First-principles data

DFT (LDA) predicts that the (110) surface of Sc5RhAu4 (P4/mmm) (7.0 Å film) has a theoretical band gap of 0.00 eV.
DFT-HSE06 gives NiAs-type NbS(112̄0) (P6₃/mmc, no. 194) (4.9 Å thin film) a theoretical band gap of 0.00 eV.
WC gives Pb₂CdS₃(100) (Immm, no. 71) (8.0 Å thin film) a theoretical band gap of 1.28 eV.
PBEsol0 predicts that PbSn₃Te₄ (Cmmm, no. 65) has a theoretical band gap of 0.57 eV.
DFT-HSE06 predicts that Li₂Ba₂PSb(112̄0) (P6̄m2, no. 187) (7.0 Å thin film) has a theoretical band gap of 1.01 eV.
PBEsol+DMFT gives Ta₄MnSi (P4/mcc, no. 124) a theoretical band gap of 0.00 eV.
HSE12s+SOC predicts that HfWN (P3m1, no. 156) has a theoretical band gap of 0.00 eV.
In the lab, TaRuSi (Ima2) shows a band gap of 0 eV (a metal, no gap). DFT-HSE06 gives TaRuSi (Pnma, no. 62) a theoretical band gap of 0.00 eV.
r²SCANh predicts that InGaAlTe₃ (Cm, no. 8) has a theoretical band gap of 1.95 eV.
In experiments on bulk Mg2Si (Fm-3m), the band gap is 0.78 eV (optical indirect gap). DFT-HSE06 gives antifluorite Mg₂Si(311) (17.2 Å thin film) a theoretical band gap of 0.38 eV.
DFT-r2SCAN gives Co₂Ag₂Cu₃(001) (C2/m, no. 12) (11.8 Å thin film) a theoretical band gap of 0.00 eV.
PBEsol+DMFT predicts that the (101) surface of Fe4Al3 (I4/mmm) (8.7 Å film) has a theoretical band gap of 0.00 eV.
DFT-r2SCAN predicts that ScHfRuCo (F4̄3m, no. 216) has a theoretical band gap of 0.00 eV.
HSEsol gives RbK₅As₂(112̄0) (P3m1, no. 156) (14.4 Å thin film) a theoretical band gap of 0.33 eV.
DFT (LDA) predicts that Zr₂Sn (Pnma, no. 62) has a theoretical band gap of 0.00 eV.
DFT-r2SCAN gives a (110) film of CaLaPdAu (about 10 Å thick) a theoretical band gap of 0.00 eV.